Relaxed structures from a DFT study of Sr on W's site in WO3 (P21/c)

They can include metastable forms and reference structures, such as a clean host or a free molecule. Learned potentials proposed many of the starting structures, and made any amorphous part.

A periodic cell (O48SrW15, charge +2), relaxed in r2SCAN with forces of up to 0.23 eV/Å left:
64
Lattice="0 -10.3897 0 10.5708 0 0.0118 5.0934 -5.1948 7.7434" pbc="T T T"
O 3.916 -6.928 0.024
O 9.209 -1.838 0.028
O 9.32 -6.838 0.136
O 4.049 -1.752 0.06
Sr 0.986 -9.664 1.025
O 1.211 -7.244 1.339
O 7.9 -10.514 1.522
O 9.299 -10.096 1.509
O 5.086 -5.09 1.508
W 6.506 -3.896 1.55
O 5.418 -10.426 1.636
O 7.76 -5.348 1.556
O 2.52 -5.2 1.601
W 1.265 -3.86 1.647
W 6.471 -9.009 1.685
O 10.353 -4.899 1.726
O 2.96 -10.424 1.801
O 2.385 -7.691 2.021
W 3.887 -6.394 2.134
O 10.88 -2.127 2.114
O 5.172 -7.768 2.196
W 9.074 -6.425 2.229
O 5.592 -2.487 2.186
W 3.969 -11.755 2.288
O 8.004 -7.915 2.286
O 10.754 -7.478 2.314
O 8.112 -2.952 2.266
O 2.791 -2.743 2.26
W 9.178 -1.524 2.271
O 6.445 -4.471 3.71
O 11.672 -9.66 3.792
O 6.548 -9.476 3.804
O 3.875 -6.075 3.843
O 11.789 -4.21 3.809
O 9.138 -11.405 3.931
O 9.051 -6.03 3.937
O 4.101 -11.507 4.032
O 7.721 -12.987 5.406
W 11.803 -9.149 5.426
O 12.991 -7.771 5.361
W 6.571 -3.989 5.376
O 10.338 -13.111 5.542
W 6.466 -9.027 5.499
O 4.971 -7.983 5.459
O 10.293 -7.938 5.503
O 7.662 -7.662 5.527
W 11.777 -3.835 5.525
O 13.088 -12.981 5.565
O 5.173 -13.277 5.917
O 13.191 -10.391 6.032
W 14.507 -11.698 6.143
W 9.11 -11.645 6.08
O 5.317 -10.533 6.132
O 10.534 -10.535 6.13
O 7.857 -10.327 6.065
W 9.201 -6.542 6.111
W 14.368 -6.517 6.1
O 10.506 -5.295 6.097
O 13.092 -5.212 6.095
O 5.248 -5.392 6.186
O 7.765 -5.1 6.297
O 11.737 -8.676 7.614
O 11.717 -13.842 7.726
O 6.403 -8.664 7.688

A periodic cell (O48SrW15, charge +2), relaxed in r2SCAN with forces of up to 0.29 eV/Å left:
64
Lattice="0 -10.3897 0 10.5708 0 0.0118 5.0934 -5.1948 7.7434" pbc="T T T"
O 1.411 -3.56 0.005
O 3.847 -1.504 0.034
O 3.784 -6.944 0.145
O 6.599 -3.473 0.072
O 9.156 -1.798 0.068
O 3.032 -0.607 0.837
O 9.368 -10.166 1.615
O 7.697 -5.472 1.562
O 4.96 -5.032 1.621
O 7.942 -10.519 1.688
Sr 1.212 -9.624 1.722
W 6.651 -8.821 1.75
W 6.512 -4.15 1.713
W 1.463 -3.799 1.738
O 5.378 -10.254 1.79
O 2.343 -5.421 1.798
O 10.32 -4.811 1.769
O 10.854 -7.429 2.115
W 9.46 -6.418 2.061
O 10.907 -2.146 2.137
W 4.249 -11.68 2.226
O 8.193 -7.915 2.196
O 5.502 -7.495 2.163
O 2.923 -2.804 2.203
W 3.773 -6.581 2.306
O 8.104 -2.978 2.342
W 9.19 -11.971 2.369
O 2.938 -8.096 2.414
O 5.575 -2.47 2.387
O 3.733 -11.133 3.816
O 6.631 -9.312 3.841
O 6.455 -4.441 3.795
O 9.21 -6.085 3.904
O 11.795 -4.108 3.884
O 3.907 -6.122 4.001
O 9.2 -11.518 4.062
O 11.534 -9.62 4.121
O 4.838 -13.064 5.25
W 6.285 -3.725 5.418
O 7.472 -12.79 5.641
O 12.888 -12.707 5.576
W 6.605 -9.003 5.565
O 4.969 -7.951 5.61
O 12.784 -7.614 5.561
O 7.6 -7.507 5.571
W 11.887 -3.816 5.618
O 10.224 -13.206 5.747
W 11.524 -9.068 5.758
O 10.103 -7.955 5.777
W 9.105 -6.202 5.773
W 14.388 -11.476 6.049
O 5.331 -10.512 5.964
O 7.965 -4.874 6.015
O 7.959 -10.222 6.061
W 14.256 -6.668 6.104
O 10.673 -5.36 6.059
O 13.306 -4.993 6.08
W 9.123 -11.755 6.202
O 13.204 -10.143 6.19
O 5.446 -5.479 6.174
O 10.548 -10.615 6.383
O 5.546 -14.765 7.132
O 11.799 -13.88 7.746
O 14.499 -11.981 7.752

A periodic cell (O48SrW15, charge +1, atomic moments summing to 0.8 μB), relaxed in r2SCAN with forces of up to 0.26 eV/Å left:
64
Lattice="0 -10.3897 0 10.5708 0 0.0118 5.0934 -5.1948 7.7434" pbc="T T T"
O 3.902 -6.818 0.032
O 4.124 -1.801 0.04
O 9.198 -6.738 0.097
Sr 1.666 -8.756 1.54
O 7.641 -5.29 1.516
O 5.081 -4.898 1.531
O 2.49 -10.963 1.628
O 10.261 -10.134 1.571
W 6.759 -3.674 1.584
O 7.702 -10.635 1.689
W 6.505 -9.3 1.712
O 2.22 -5.669 1.743
W 11.71 -3.943 1.75
O 5.03 -10.343 1.873
O 10.213 -4.936 1.87
O 8.215 -2.747 2.118
W 9.41 -11.514 2.185
O 7.763 -7.908 2.169
W 3.946 -6.084 2.196
O 2.88 -3.133 2.199
O 10.865 -2.345 2.193
W 3.807 -11.904 2.287
O 5.202 -7.691 2.27
W 9.005 -6.514 2.305
O 5.511 -2.478 2.289
O 10.458 -7.465 2.401
O 3.789 -8.047 2.47
O 6.649 -4.37 3.732
O 9.297 -11.234 3.926
O 11.93 -9.528 3.92
O 6.528 -9.421 3.869
O 3.953 -5.761 3.917
O 11.813 -4.225 3.911
O 8.822 -6.094 4.018
O 3.734 -11.569 4.05
O 7.647 -12.845 5.434
O 10.152 -8.026 5.375
O 12.903 -7.49 5.425
W 6.762 -4.019 5.425
W 11.784 -8.916 5.521
O 4.896 -7.959 5.486
O 10.214 -13.16 5.569
W 6.357 -9.057 5.572
W 11.662 -3.868 5.622
O 12.851 -12.798 5.739
O 7.529 -7.607 5.723
O 4.998 -13.241 5.889
O 5.257 -10.607 5.987
O 7.905 -10.232 6.042
O 10.591 -5.455 5.991
O 5.422 -5.352 6.037
W 9.162 -11.536 6.079
W 14.204 -11.508 6.146
W 9.152 -6.617 6.088
W 14.441 -6.342 6.067
O 10.633 -10.505 6.168
O 13.241 -4.981 6.154
O 13.213 -10.037 6.261
O 8.026 -4.986 6.287
O 5.69 -13.439 7.015
O 11.698 -8.448 7.621
O 11.513 -14.1 7.734
O 6.304 -8.906 7.74
O 14.435 -6.822 7.742

A periodic cell (O120SrW39, charge +3, atomic moments summing to 0.8 μB), relaxed in r2SCAN with forces of up to 0.10 eV/Å left:
160
Lattice="5.0934 -10.3897 7.7434 -10.3788 -5.1948 -7.7494 5.4774 -10.3897 -7.7316" pbc="T T T"
Sr -3.78 -14.547 -14.078
O -3.684 -14.806 -11.595
O -0.99 -16.519 -11.508
O -6.39 -11.261 -11.522
W -3.773 -14.208 -9.968
O -5.267 -13.184 -10.002
O 0.055 -18.43 -9.947
O -2.574 -18.016 -9.928
W 1.475 -14.323 -9.91
O 0.042 -13.235 -9.898
O -2.55 -12.856 -9.93
W -1.12 -16.855 -9.482
W -1.084 -21.982 -9.407
O -2.22 -20.583 -9.4
O 0.462 -15.862 -9.378
O -2.198 -15.446 -9.372
W -6.333 -11.578 -9.394
W -1.069 -11.615 -9.388
O -4.8 -10.596 -9.41
O 0.467 -10.626 -9.419
O -7.499 -10.194 -9.363
O -2.225 -10.224 -9.41
O -4.827 -15.81 -9.346
O 1.529 -19.207 -7.771
O -3.803 -13.957 -7.805
O 1.552 -13.962 -7.768
O -3.713 -8.778 -7.759
O -1.07 -22.423 -7.709
O -1.132 -17.35 -7.721
O 4.075 -12.214 -7.683
O -6.361 -12.028 -7.691
O -1.069 -12.031 -7.676
O -6.547 -6.644 -7.712
O -7.441 -5.896 -7.07
O -0.087 -15.407 -6.171
O 4.23 -10.116 -6.211
W 1.456 -19.572 -6.06
O -2.68 -15.812 -6.129
O 2.621 -15.821 -6.063
W 1.444 -14.451 -6.085
W -3.841 -14.386 -6.11
O -2.574 -10.633 -6.082
O 2.808 -10.508 -6.14
O -5.287 -10.198 -6.06
W -3.737 -9.272 -6.07
O 2.569 -21.025 -5.997
O -0.106 -20.5 -6.038
O 5.253 -15.33 -6.025
W 1.352 -8.941 -6.008
O -5.378 -4.976 -6.005
O 0.088 -10.269 -5.944
W -1.174 -17.054 -5.836
O 0.393 -17.942 -5.604
O -2.27 -13.239 -5.607
O 5.775 -12.605 -5.606
O 0.324 -7.526 -5.568
O 3.166 -23.668 -5.514
W -1.143 -22.112 -5.472
O -2.297 -18.403 -5.549
O 3.014 -18.401 -5.545
W 4.161 -16.994 -5.516
O 0.411 -12.855 -5.503
O -4.878 -12.79 -5.539
W -1.1 -11.863 -5.509
W -6.416 -11.804 -5.538
O -2.259 -8.037 -5.52
O -7.504 -7.922 -5.544
O 2.941 -7.94 -5.532
O -4.772 -7.596 -5.47
W -6.241 -6.628 -5.454
W -1.343 -6.48 -5.528
O 0.34 -23.017 -5.439
O 2.974 -13.3 -5.433
W 4.107 -11.928 -5.439
O -1.155 -16.489 -3.974
O -3.893 -14.691 -3.995
O 1.381 -19.76 -3.892
O 1.357 -14.69 -3.899
O 6.701 -14.56 -3.919
O -3.805 -9.464 -3.923
O 1.478 -9.387 -3.897
O -3.905 -4.285 -3.891
O 4.072 -21.766 -3.781
O 4.077 -16.564 -3.816
O -1.282 -11.517 -3.781
O 4.097 -11.434 -3.761
O -6.513 -11.331 -3.848
O -1.272 -6.137 -3.813
O -5.57 -13.249 -2.358
W -4.185 -14.378 -2.283
W 1.354 -19.397 -2.174
W 6.628 -19.404 -2.17
O 5.101 -18.413 -2.157
O -2.714 -18.02 -2.213
O 2.52 -18 -2.169
W -1.262 -16.718 -2.198
W 1.356 -14.218 -2.205
W 6.595 -14.241 -2.191
O -0.191 -13.231 -2.155
O 5.111 -13.213 -2.156
O 2.501 -12.83 -2.185
W -3.903 -9.052 -2.217
W 1.395 -8.972 -2.187
O -0.145 -7.997 -2.182
O -2.746 -7.638 -2.151
O 2.531 -7.581 -2.154
W 1.357 -3.835 -2.201
O -0.114 -2.767 -2.179
O -2.784 -2.459 -2.207
O -0.175 -18.383 -2.093
O 7.778 -17.996 -2.13
O -2.439 -15.418 -1.883
O -2.895 -12.862 -1.914
O 0.24 -15.832 -1.678
O 5.569 -15.817 -1.7
O 2.862 -15.415 -1.67
O -4.996 -10.642 -1.726
O 0.321 -10.606 -1.695
O -2.38 -10.239 -1.688
O 2.885 -10.211 -1.663
O 0.271 -5.392 -1.697
O -2.413 -5.029 -1.654
O 8.15 -20.63 -1.595
W 4.014 -16.821 -1.648
W -1.168 -11.589 -1.631
W 4.033 -11.604 -1.607
W -1.251 -6.428 -1.645
W -1.42 -1.358 -1.632
O -5.043 -15.789 -1.492
O -3.517 -13.365 -0.673
O 6.555 -19.121 -0.003
O 1.295 -13.961 -0.024
O 6.564 -13.933 -0.043
O 1.338 -8.789 -0.031
O 1.349 -3.533 -0.034
O 3.959 -17.201 0.062
O 3.94 -12.061 0.086
O -1.229 -11.969 0.081
O -1.265 -6.819 0.065
O 7.656 -15.751 1.633
O 2.33 -15.81 1.718
O 4.957 -15.361 1.687
W 6.486 -14.403 1.652
W 1.22 -14.219 1.7
O 2.422 -10.611 1.74
O -0.258 -10.152 1.714
O 5.015 -10.206 1.671
W 1.257 -9.203 1.679
O 2.471 -5.341 1.671
W 1.306 -3.979 1.666
O 2.815 -13.24 2.222
O 5.48 -12.761 2.228
O 0.255 -12.725 2.193
W -1.426 -11.787 2.239
W 3.953 -11.769 2.246
O 2.815 -7.985 2.193
O 0.226 -7.563 2.2
O 6.506 -14.624 3.837
O 1.245 -9.408 3.855
O 3.904 -11.356 3.956

A periodic cell (O48SrW15, charge +3, atomic moments summing to 0.9 μB), relaxed in r2SCAN with forces of up to 0.56 eV/Å left:
64
Lattice="0 -10.3897 0 10.5708 0 0.0118 5.0934 -5.1948 7.7434" pbc="T T T"
O 3.013 -9.772 0.056
O 9.534 -6.879 0.068
O 3.89 -6.821 0.116
O 9.175 -1.739 0.078
O 2.645 -10.693 1.04
O 9.169 -10.074 1.524
Sr 11.474 -9.077 1.482
O 7.597 -5.401 1.468
W 6.426 -4.042 1.529
O 7.841 -10.444 1.597
O 4.87 -4.902 1.567
O 5.186 -10.156 1.744
W 6.422 -8.755 1.73
O 2.265 -5.346 1.694
W 1.242 -3.828 1.658
O 10.196 -4.739 1.812
O 2.789 -2.69 2.057
W 4.093 -11.746 2.16
O 8.044 -7.858 2.189
O 5.411 -7.369 2.209
O 10.814 -2.15 2.2
W 3.699 -6.441 2.294
O 8.04 -2.984 2.262
O 5.543 -2.413 2.318
W 9.112 -1.6 2.287
O 2.826 -7.929 2.358
W 9.18 -6.328 2.367
O 10.663 -7.199 2.58
O 3.8 -11.308 3.826
O 6.571 -9.322 3.783
O 6.471 -4.468 3.757
O 11.823 -4.09 3.829
O 9.009 -11.451 3.941
O 11.835 -9.718 3.876
O 3.834 -5.983 3.995
O 8.849 -5.908 4.054
O 10.32 -7.999 5.348
O 4.975 -13.199 5.425
W 6.373 -3.955 5.406
W 11.851 -9.187 5.515
W 6.449 -8.969 5.504
O 5.012 -7.852 5.508
O 12.983 -7.722 5.491
W 11.71 -3.762 5.545
O 10.217 -13.124 5.561
O 12.971 -12.841 5.638
O 7.702 -7.656 5.628
O 7.591 -13.038 5.714
O 5.297 -10.523 5.936
W 9.335 -6.64 6.033
O 10.586 -5.33 5.988
W 14.474 -11.667 6.115
O 10.518 -10.553 6.101
O 7.824 -10.303 6.065
W 14.314 -6.441 6.127
W 9.051 -11.63 6.157
O 13.21 -10.317 6.207
O 13.126 -5.088 6.156
O 5.275 -5.259 6.305
O 7.835 -5.167 6.481
O 11.616 -8.67 7.619
O 11.624 -13.816 7.728
O 6.313 -8.739 7.682
O 9.419 -6.998 7.737

A periodic cell (O120SrW39, charge +3, atomic moments summing to 0.8 μB), relaxed in r2SCAN with forces of up to 0.21 eV/Å left:
160
Lattice="5.0934 -10.3897 7.7434 -10.3788 -5.1948 -7.7494 5.4774 -10.3897 -7.7316" pbc="T T T"
O -1.075 -16.527 -11.654
O -3.747 -14.756 -11.669
O -6.535 -11.162 -11.488
O 0.053 -18.379 -10.009
W -3.767 -14.212 -10.026
O 0.099 -13.216 -9.952
O -5.252 -13.141 -10.026
O -2.522 -12.869 -9.969
O -2.55 -18.043 -9.944
W 1.614 -14.316 -9.924
O 0.453 -15.793 -9.481
W -1.078 -21.995 -9.368
W -1.093 -16.819 -9.429
O -4.871 -15.777 -9.418
O -2.256 -15.449 -9.426
W -0.961 -11.746 -9.416
W -6.338 -11.592 -9.379
O -4.835 -10.578 -9.441
O 0.467 -10.61 -9.404
O -2.195 -10.291 -9.385
O -2.247 -20.632 -9.325
O -7.557 -10.228 -9.308
O 1.468 -19.131 -7.79
O 1.511 -13.969 -7.762
O -3.819 -13.935 -7.831
O -3.751 -8.786 -7.806
O -6.097 -7.099 -7.758
O -0.994 -22.48 -7.675
O -1.088 -17.252 -7.732
O -6.316 -12.056 -7.684
O -1.027 -12.083 -7.698
O 4.165 -12.088 -7.59
O -7.779 -5.618 -6.75
Sr 1.169 -24.667 -6.355
O 4.079 -10.052 -6.156
O 2.551 -20.968 -6.087
W 1.408 -19.49 -6.082
O -2.682 -15.799 -6.139
O 2.584 -15.837 -6.083
O -0.137 -15.4 -6.116
W 1.393 -14.471 -6.081
W -3.825 -14.374 -6.148
O -2.567 -10.581 -6.11
O 2.808 -10.441 -6.08
O -5.289 -10.214 -6.05
W -3.767 -9.224 -6.103
O -0.147 -20.442 -6.031
O 5.243 -15.358 -6.009
O 0.059 -10.203 -5.96
W 1.272 -8.829 -5.979
O -2.327 -18.381 -5.558
O 2.994 -18.38 -5.568
O -2.268 -13.211 -5.628
O -7.56 -7.961 -5.62
O -2.307 -7.969 -5.558
W -6.328 -6.619 -5.598
O 3.106 -23.576 -5.52
O 0.371 -17.929 -5.499
W -1.216 -16.981 -5.519
W 4.154 -16.975 -5.516
O -4.851 -12.811 -5.482
O 0.429 -12.812 -5.515
O 5.78 -12.738 -5.475
W 4.15 -12.054 -5.483
W -6.383 -11.817 -5.512
W -1.107 -11.821 -5.527
O 2.904 -7.885 -5.518
O -4.835 -7.605 -5.497
O 0.281 -7.431 -5.54
W -1.414 -6.391 -5.548
W -1.213 -22.01 -5.42
O 3.016 -13.387 -5.425
O 0.293 -22.865 -5.248
O -3.762 -14.761 -3.956
O 1.534 -19.897 -3.93
O 1.354 -14.692 -3.925
O 6.766 -14.656 -3.904
O 4.058 -11.386 -3.864
O -3.809 -9.466 -3.939
O 1.481 -9.4 -3.935
O -3.793 -4.208 -3.911
O 4.049 -21.691 -3.787
O 4.06 -16.555 -3.815
O -1.293 -16.519 -3.818
O -1.29 -11.472 -3.815
O -6.507 -11.366 -3.818
O -1.34 -6.09 -3.823
O -0.071 -18.472 -2.345
W -3.999 -14.31 -2.299
O -5.418 -13.221 -2.276
W 1.558 -19.549 -2.217
W 6.628 -19.4 -2.174
O 5.134 -18.38 -2.157
O -2.698 -18.038 -2.186
O 2.564 -18.046 -2.199
W 1.331 -14.211 -2.235
W 6.634 -14.216 -2.205
O -0.189 -13.212 -2.211
O 5.13 -13.191 -2.247
O 2.524 -12.848 -2.235
W -3.938 -9.032 -2.246
W 1.398 -9.025 -2.203
O -0.129 -7.992 -2.23
O -2.726 -7.668 -2.165
W 1.38 -3.827 -2.196
O 7.842 -18.04 -2.124
O 2.543 -7.638 -2.147
O -0.088 -2.717 -2.129
O -2.701 -2.443 -2.104
O -2.803 -13.029 -1.869
W -1.04 -17.088 -1.709
O 0.232 -15.8 -1.697
O 5.537 -15.783 -1.682
O 2.822 -15.424 -1.668
O -5.036 -10.594 -1.712
O 0.227 -10.594 -1.738
O -2.474 -10.305 -1.677
O 2.83 -10.267 -1.688
W -1.22 -6.475 -1.66
O 0.238 -5.381 -1.717
O 8.138 -20.637 -1.569
W 4.014 -16.785 -1.646
W -1.25 -11.631 -1.634
W 4.034 -11.638 -1.639
O -2.426 -5.062 -1.634
O -5.043 -15.668 -1.414
O -2.501 -15.587 -1.33
O 1.266 -13.866 -0.056
O 6.515 -13.882 -0.07
O 1.323 -8.785 -0.057
O 6.553 -19.086 0.02
O -2.24 -15.053 0.027
O -1.24 -6.849 0.048
O 1.306 -3.567 -0.021
O 3.948 -17.178 0.063
O -1.23 -11.975 0.084
O 3.976 -12.047 0.055
O 7.627 -15.711 1.574
W 6.472 -14.336 1.628
O 2.487 -5.411 1.635
O 2.319 -15.722 1.661
O -0.248 -15.332 1.698
O 4.942 -15.305 1.692
W 1.145 -14.146 1.666
O 2.434 -10.572 1.727
O 5.022 -10.169 1.69
O -0.256 -10.122 1.698
W 1.258 -9.175 1.659
W 1.344 -4.042 1.664
O 2.808 -13.163 2.208
O 0.216 -12.672 2.213
O 5.473 -12.716 2.237
W -1.478 -11.7 2.228
O 2.822 -7.982 2.189
O 0.213 -7.563 2.211
W 3.94 -11.734 2.282
O 6.498 -14.603 3.842
O 1.249 -9.408 3.859
O 3.913 -11.322 4.004
W 3.794 -11.652 6.146

A periodic cell (O48SrW15, charge -3, atomic moments summing to 1 μB), relaxed in r2SCAN with forces of up to 0.25 eV/Å left:
64
Lattice="0 -10.3897 0 10.5708 0 0.0118 5.0934 -5.1948 7.7434" pbc="T T T"
O 3.934 -6.904 0.009
O 4.134 -1.751 0.036
O 9.215 -6.769 0.111
Sr 1.304 -8.946 1.363
O 10.006 -10.26 1.505
O 5.027 -4.878 1.534
O 2.49 -10.921 1.55
O 7.661 -5.309 1.594
W 6.54 -3.816 1.58
W 6.534 -9.212 1.714
O 2.389 -5.479 1.695
W 1.277 -4.019 1.706
O 7.58 -10.663 1.781
O 4.967 -10.126 1.816
O 10.262 -4.889 1.761
O 5.622 -7.459 2.139
W 9.327 -11.728 2.209
O 8.084 -8.023 2.207
O 8.11 -2.803 2.159
O 10.865 -2.375 2.219
O 5.542 -2.325 2.209
W 3.836 -11.795 2.259
W 4.056 -6.509 2.254
W 9.089 -6.497 2.304
O 2.911 -2.993 2.278
O 3.095 -7.952 2.449
O 10.657 -7.266 2.454
O 6.488 -4.324 3.754
O 9.283 -11.306 3.936
O 11.836 -9.58 3.878
O 6.528 -9.406 3.858
O 4.055 -5.967 3.945
O 11.838 -4.269 3.873
O 3.794 -11.419 4.011
O 8.868 -6.03 4.013
O 7.774 -12.915 5.339
O 10.22 -7.959 5.403
O 12.945 -7.577 5.422
W 11.772 -9.012 5.502
O 4.979 -7.992 5.532
W 6.678 -3.991 5.463
O 10.338 -13.15 5.582
O 12.928 -12.812 5.643
W 6.45 -9.147 5.592
W 11.77 -3.972 5.605
O 7.609 -7.648 5.676
O 4.984 -13.223 5.76
W 9.196 -11.679 6.043
O 5.295 -10.594 6.042
O 7.929 -10.293 6.022
W 14.478 -6.482 6.048
O 10.62 -5.416 6
W 14.27 -11.603 6.133
O 10.62 -10.518 6.133
W 9.127 -6.587 6.075
O 5.427 -5.402 6.111
O 13.289 -5.023 6.087
O 13.236 -10.124 6.181
O 7.98 -5 6.283
O 5.819 -13.329 6.956
O 11.685 -8.565 7.612
O 11.678 -14.067 7.712
O 6.426 -8.828 7.719
O 14.354 -6.953 7.728

A periodic cell (O120SrW39, charge -3, atomic moments summing to 1 μB), relaxed in r2SCAN with forces of up to 0.16 eV/Å left:
160
Lattice="5.0934 -10.3897 7.7434 -10.3788 -5.1948 -7.7494 5.4774 -10.3897 -7.7316" pbc="T T T"
O -1.103 -16.548 -11.584
O -3.721 -14.713 -11.649
O -6.511 -11.246 -11.524
W 1.606 -14.267 -9.966
W -3.741 -14.239 -10.006
O -5.249 -13.136 -9.987
O -2.535 -12.792 -10.026
O 0.029 -18.381 -9.946
O -2.608 -17.991 -9.94
O 0.075 -13.18 -9.94
W -1.089 -16.816 -9.462
O 0.43 -15.771 -9.509
O -4.86 -10.587 -9.459
W -1.181 -21.969 -9.374
O -2.274 -20.546 -9.383
O -4.882 -15.739 -9.409
O -2.246 -15.389 -9.428
W -6.372 -11.652 -9.43
W -1.032 -11.729 -9.444
O 0.455 -10.579 -9.385
O -7.545 -10.203 -9.375
O -2.197 -10.221 -9.442
O 1.511 -19.196 -7.783
O 1.513 -13.98 -7.831
O -3.747 -13.863 -7.83
O -3.804 -8.792 -7.831
O -6.242 -6.992 -7.752
O -1.221 -22.376 -7.666
O -1.079 -17.202 -7.745
O -1.159 -12.056 -7.728
O 4.149 -12.063 -7.735
O -6.414 -12.043 -7.716
Sr 1.533 -24.543 -6.478
O -7.861 -5.722 -6.3
O -2.653 -15.748 -6.158
W -3.821 -14.367 -6.153
W 1.437 -19.603 -6.073
O 2.587 -15.808 -6.07
W 1.511 -14.295 -6.098
O -5.386 -10.191 -6.072
O 4.909 -10.209 -6.125
O -0.145 -10.138 -6.091
W 1.437 -9.2 -6.077
W -3.893 -9.125 -6.099
O -5.327 -4.996 -6.057
O 2.593 -21.029 -6.033
O -0.124 -20.508 -6.046
O -0.065 -15.375 -6.045
O 5.192 -15.383 -6.044
O 2.455 -10.672 -6.019
O -2.7 -10.573 -6.042
O 2.982 -18.407 -5.561
O -2.313 -18.321 -5.647
W -1.105 -16.922 -5.571
O 2.933 -13.21 -5.613
O -4.93 -12.786 -5.57
O 0.319 -12.77 -5.636
O -2.296 -7.989 -5.6
O -4.848 -7.601 -5.586
O 0.359 -7.557 -5.569
W -6.551 -6.615 -5.567
W -1.25 -22.127 -5.47
O 0.389 -17.976 -5.542
W 4.088 -16.962 -5.54
O -2.349 -13.157 -5.526
O 5.671 -12.793 -5.529
W -6.444 -11.779 -5.526
W -1.203 -11.729 -5.543
W 4.194 -11.688 -5.537
O -7.519 -8.172 -5.484
O 2.924 -8.006 -5.511
W -1.168 -6.569 -5.54
O 0.288 -22.923 -5.356
O 3.256 -23.587 -5.247
O -3.887 -14.753 -4.037
O -3.852 -4.212 -3.954
O 1.464 -19.866 -3.923
O -1.255 -16.557 -3.85
O 6.664 -14.659 -3.899
O 1.396 -14.604 -3.939
O 1.344 -9.453 -3.904
O -3.89 -9.444 -3.924
O 4.222 -21.592 -3.797
O 4.053 -16.578 -3.825
O -6.489 -11.395 -3.801
O -1.158 -11.331 -3.832
O 4.048 -11.335 -3.803
O -1.25 -6.196 -3.818
O -2.675 -12.897 -2.428
O -0.13 -18.433 -2.286
W -3.705 -14.406 -2.324
W 1.465 -19.538 -2.199
W 6.646 -19.478 -2.188
O -2.765 -17.988 -2.152
O 2.515 -18.018 -2.175
O 7.801 -17.99 -2.187
W 1.374 -14.243 -2.221
W 6.581 -14.2 -2.203
O -0.144 -13.188 -2.166
O 5.09 -13.156 -2.242
O 2.502 -12.8 -2.203
W -3.963 -9.069 -2.214
W 1.347 -9.052 -2.196
O -0.174 -7.999 -2.176
O -2.781 -7.651 -2.162
O 2.496 -7.626 -2.206
W 1.375 -3.865 -2.196
O -0.14 -2.793 -2.209
O -2.745 -2.42 -2.228
O 5.144 -18.369 -2.148
O -5.464 -13.245 -2.091
O 8.166 -20.593 -1.713
W -1.134 -17.013 -1.713
W 4.021 -16.854 -1.676
O -4.991 -15.804 -1.727
O 0.247 -15.805 -1.735
O 5.514 -15.756 -1.688
O 2.856 -15.413 -1.729
W -1.273 -11.67 -1.68
W 4.001 -11.616 -1.694
O -5.097 -10.585 -1.682
O -2.482 -10.293 -1.715
O 2.82 -10.206 -1.678
W -1.264 -6.481 -1.686
O 0.229 -5.392 -1.719
O -2.425 -5.029 -1.713
O -2.385 -15.417 -1.612
O 0.202 -10.583 -1.617
O -4.641 -13.383 -0.877
O 1.33 -13.986 -0.081
O 6.507 -13.894 -0.077
O 1.355 -8.693 -0.068
O 6.641 -19.163 -0.037
O 3.969 -17.186 0.046
O -1.436 -12.123 0.023
O 3.956 -12.036 0.015
O -1.316 -6.83 0.033
O 1.305 -3.573 -0.022
O 7.648 -15.705 1.619
W 1.241 -14.36 1.638
W 6.522 -14.298 1.64
O 5.021 -10.162 1.574
O -0.258 -10.119 1.557
W 1.245 -9.135 1.63
O 2.433 -15.752 1.684
O 5.008 -15.326 1.735
O 2.414 -10.549 1.658
O 2.377 -5.452 1.683
W 1.26 -4.003 1.682
O 0.308 -12.683 2.11
O 2.826 -13.169 2.176
O 5.477 -12.705 2.193
W 3.918 -11.739 2.182
O 2.788 -7.99 2.219
O 0.176 -7.559 2.163
W -1.295 -11.755 2.257
O 6.547 -14.582 3.828
O 1.182 -9.429 3.82
O 3.877 -11.307 3.888
W 3.854 -11.65 6.044

A periodic cell (O48SrW15, charge -1, atomic moments summing to 0.9 μB), relaxed in r2SCAN with forces of up to 0.38 eV/Å left:
64
Lattice="0 -10.3897 0 10.5708 0 0.0118 5.0934 -5.1948 7.7434" pbc="T T T"
O 3.876 -6.924 0.011
O 4.178 -1.753 0.033
O 9.273 -6.728 0.112
Sr 1.165 -9.056 1.422
O 2.648 -10.825 1.548
O 9.722 -10.214 1.456
O 4.989 -4.926 1.507
O 7.672 -5.306 1.588
W 6.483 -3.908 1.565
W 6.56 -9.074 1.706
O 2.36 -5.476 1.696
W 1.3 -3.975 1.69
O 7.672 -10.638 1.751
O 5.139 -10.189 1.823
O 10.271 -4.837 1.794
O 5.573 -7.478 2.112
O 10.885 -2.278 2.128
O 8.108 -7.969 2.199
W 3.945 -6.546 2.239
O 2.904 -2.961 2.247
O 8.105 -2.845 2.228
O 5.577 -2.375 2.229
W 3.906 -11.801 2.273
W 9.256 -11.834 2.253
W 9.158 -6.45 2.32
O 3.029 -8.004 2.424
O 10.701 -7.247 2.487
O 6.588 -9.354 3.849
O 6.457 -4.385 3.768
O 11.774 -9.657 3.918
O 4.011 -6.015 3.924
O 11.839 -4.194 3.864
O 3.85 -11.434 4.023
O 9.302 -11.375 3.963
O 8.901 -6.01 4.022
O 7.739 -12.915 5.298
O 10.179 -8.012 5.413
O 12.91 -7.605 5.376
W 11.772 -8.997 5.511
O 4.933 -8.037 5.5
W 6.699 -3.971 5.453
O 10.276 -13.216 5.615
O 12.94 -12.798 5.635
W 6.473 -9.022 5.566
W 11.802 -3.834 5.585
O 7.598 -7.594 5.678
O 4.947 -13.29 5.76
O 5.358 -10.593 6.039
O 7.938 -10.288 6.017
O 10.645 -5.417 6.022
W 9.179 -11.628 6.07
W 14.375 -11.534 6.144
W 9.218 -6.524 6.09
W 14.464 -6.446 6.063
O 5.4 -5.446 6.144
O 13.247 -5.058 6.079
O 10.632 -10.578 6.192
O 13.25 -10.145 6.169
O 7.972 -5.016 6.283
O 5.815 -13.381 6.971
O 11.679 -8.599 7.611
O 11.722 -14.011 7.706
O 6.435 -8.823 7.702
O 14.304 -7.013 7.704
